First-principles data

Q: What does SG4 give for Sb<sub>4</sub>GaNAs<sub>4</sub> (I-4)?
A: The density of states within about 0.2 eV of the Fermi energy is 0.268 states/eV per atom.

Task: estimate the DFT-PBEsol result for Mg<sub>2</sub>AlSi (Amm2).
Answer: Poisson's ratio (Voigt–Reuss–Hill average) 0.320, aggregate compressional wave velocity V<sub>P</sub> 6.355 km/s, shear sound speed (polycrystalline) 3.273 km/s and Debye temperature Θ<sub>D</sub> from the average sound velocity 403.6 K

Task: estimate the r2SCAN+D3(BJ) result for NbS<sub>2</sub> (C2/m).
Answer: volume per atom 19.3 Å^3/atom

Q: What does DFT-HSE06 give for CdZn<sub>3</sub>Hg<sub>2</sub>S<sub>5</sub>Se (Cm) (biaxially strained by +2.4% in the (001) plane) (remark: without LO-TO splitting)?
A: The ω<sub>max</sub>(Γ) is 307 cm⁻¹.

Task: estimate the AM05 result for Ge<sub>2</sub>N<sub>2</sub>S (I4/mmm).
Answer: volume per atom 15.8 Å^3/atom

Q: What does DFT-HSE06 give for Sn2PbSi (I-42d) (+1% uniaxial strain along [110])?
A: The E(ε) − E(0) is 0.745 meV/atom and the stress along the uniaxial loading direction (positive for tension) is 0.728 GPa.

Task: estimate the AM05 result for Cs<sub>5</sub>F<sub>4</sub>Br (C2/m).
Answer: E<sub>f</sub> -2.66 eV per atom

Q: What does HSE06+D3(BJ) give for CB<sub>4</sub>Cl<sub>6</sub>O (R3m) (at 4.5 GPa)?
A: The lowest ω<sub>opt</sub>(Γ) (< 0 if imaginary) is 42.73 cm⁻¹.

Q: What does DFT-PBEsol give for InAlSTe (Pm) (+1% biaxial strain in the (001) plane)?
A: The volume per atom is 25.9 Å^3/atom.

Task: estimate the DFT-r2SCAN result for PbMoSe4 (I41/a).
Answer: density 5.854 g/cm³, average distance from each atom to its closest neighbor 2.444 Å, lattice parameter a 6.402 Å, unit cell dimension c 17.14 Å and average Pb-site bond length (8 nearest neighbors) 3.249 Å

Q: What does DFT-HSE06 give for Co<sub>3</sub>Ga<sub>2</sub>B<sub>2</sub> (Cmmm)?
A: The calculated energy band gap is 0.00 eV.

Q: What does DFT-r2SCAN give for LaRu2SiAs (I4mm) (+1% biaxial strain in the (001) plane, other dimensions held)?
A: The average distance from each atom to its closest neighbor is 2.581 Å, the smallest first-neighbour distance of silicon is 2.380 Å and the maximum first-shell Si–neighbour separation r<sub>max</sub> is 2.380 Å.

Task: estimate the DFT (LDA) result for Mo<sub>3</sub>B<sub>4</sub> (Immm) (lattice fixed to that of Ta<sub>3</sub>B<sub>4</sub>).
Answer: calculated energy band gap 0.00 eV

Q: What does r2SCAN-L give for Ti<sub>2</sub>InN (R-3m)?
A: The density of states within about 0.2 eV of the Fermi energy is 0.619 states/eV per atom and the ⟨v<sub>F</sub>⟩ is 2.485 10⁵ m/s.

Q: What does DFT-r2SCAN give for Ta<sub>3</sub>Se (Pm-3n)?
A: The E<sub>f</sub> is 0.04 eV per atom.

Q: What does MACE-MPA-0 (machine-learned potential) give for BaMn2Sb2 (I4/mmm) (+3% uniaxial strain along [100], other dimensions held) (remark: not the ground state)?
A: The E(ε) − E(0) is 5.117 meV/atom and the stress along the uniaxial loading direction (positive for tension) is 2.034 GPa.

Task: estimate the DFT-HSE06 result for TiCuZnGa (Pmmm) (remark: doubtful: it includes the strain energy of another functional's geometry).
Answer: E<sub>f</sub> -0.25 eV per atom

When unstrained PdSi (Pnma) is measured, the volume is 14.65 Å³/atom (diffraction).
Task: estimate the DFT-r2SCAN result for MnP-type PdSi (Pnma) (uniaxial strain ε = -3.6% along [001]).
Answer: volume per atom 14.7 Å^3/atom

Task: estimate the DFT-PBEsol result for Sr2TeF2 (I4/mmm) (remark: without LO-TO splitting).
Answer: ω<sub>max</sub>(Γ) 287 cm⁻¹

Task: estimate the DFT-r2SCAN result for CdHg<sub>2</sub>SnTe<sub>4</sub> (I-4).
Answer: lowest ω<sub>opt</sub>(Γ) (< 0 if imaginary) 14.60 cm⁻¹

Q: What does PET-MAD-S 1.6 (machine-learned potential) give for Pb<sub>2</sub>Cd<sub>2</sub>S<sub>3</sub>Se (R-3m) (remark: without LO-TO splitting)?
A: The ω<sub>max</sub>(Γ) is 256 cm⁻¹.

Task: estimate the TM result for Hf<sub>3</sub>BN<sub>2</sub> (Immm) (biaxially strained by -2.25% in the (001) plane).
Answer: volume per atom 11.8 Å^3/atom

Task: estimate the DFT-r2SCAN result for AgAlO2 (P63/mmc).
Answer: E<sub>f</sub> -2.18 eV per atom

In experiments on YZn (Pm-3m) at ambient pressure, the volume is 22.90 Å³/atom (diffraction).
Task: estimate the DFT-PBEsol result for B2 YZn (at 0.5 GPa).
Answer: volume per atom 21.6 Å^3/atom